DFT results

Crystal  Symmetry  Case  Theory  Remark  ω$_{max}$(Γ) [cm⁻¹]  lab value
TlGeGaF6  P3  on the lattice of TlSnGaF6  r2SCAN  doubtful; without LO-TO splitting  586  -
Ba$_{2}$H$_{2}$Se  P$\bar{3}$m1  -  PBEsol  without LO-TO splitting  739  -
GaRe$_{3}$  Fm$\bar{3}$m  -  r2SCAN  without LO-TO splitting  203  -
Ag$_{2}$AlBaS$_{4}$  I222  -  PBEsol  without LO-TO splitting  429  -
chalcopyrite AlCuS$_{2}$  I$\bar{4}$2d  (110)-plane biaxial strain: -1.5%  HSE06  without LO-TO splitting  453  unstrained AlCuS2 (I-42d): highest zone-centre phonon = 446 cm⁻¹ (single crystal, 300 K, Raman scattering)
AgF$_{6}$KSi  P312  -  PBEsol  without LO-TO splitting  685  -
SSeSn  I4$_{1}$md  ε_[110] = +0.5%, uniaxial  PBEsol  without LO-TO splitting  298  -
AlNiRuSc  F$\bar{4}$3m  -  LDA  without LO-TO splitting  322  -
AgCuInSe$_{4}$Tl  I$\bar{4}$  -  r2SCAN  without LO-TO splitting  209  -
AsIn$_{3}$S$_{3}$  Cm  ε_[001] = +3%, uniaxial  PBEsol  without LO-TO splitting  335  -
Ir$_{5}$Re  Cmmm  -  PET-OMAD-S (machine-learned potential)  without LO-TO splitting  206  -
CsF$_{6}$NaSe  P312  (0001)-plane biaxial strain: +2%  PBEsol  without LO-TO splitting  516  -
H$_{4}$InNa  Cmcm  -  PBEsol  without LO-TO splitting  1689  -
B$_{2}$FeMn$_{3}$  Fmm2  (001)-plane biaxial strain: +2%  r2SCAN  without LO-TO splitting  626  -
AlGa$_{2}$P$_{3}$  C222  -  r2SCAN  without LO-TO splitting  451  -
CuInSSe  I2$_{1}$2$_{1}$2$_{1}$  ε_[001] = -0.75%, uniaxial  PBEsol  without LO-TO splitting  299  -